Calculated properties

| Compound | Symmetry | measured | Functional | Formation energy [eV per atom] |
|---|---|---|---|---|
| iron trigallide | P4₂/mnm | formation enthalpy -99.2 kJ/mol (powder, 298 K, direct synthesis calorimetry) | HSE06 | 0.05 |
| rock-salt zirconium(III) nitride | - | formation enthalpy -365.3 kJ/mol (298.15 K) | PBEsol | -1.93 |
| Laves phase Bi₂Rb | - | - | revTPSS | -0.37 |
| sursassite Al₃H₃Mn₂O₁₄Si₃ | - | - | optB88-vdW | -2.52 |
| chalcopyrite ZnSnAs2 | I-42d | formation enthalpy -58.6 kJ/mol | r²SCANh | -0.28 |
| AsK₃Se₁₁Ta₂ | Cc | - | optB86b-vdW | -0.73 |
| A15 AuZr₃ | - | - | PET-MAD (a learned potential that was trained on r²SCAN), at its own relaxed structure and not DFT's | -0.37 |
| Ni3B | Pnma | formation enthalpy -88.9 kJ/mol (orthorhombic, 298 K) | PET-OMat (a learned potential that was trained on PBE), at its own relaxed structure and not DFT's | -0.25 |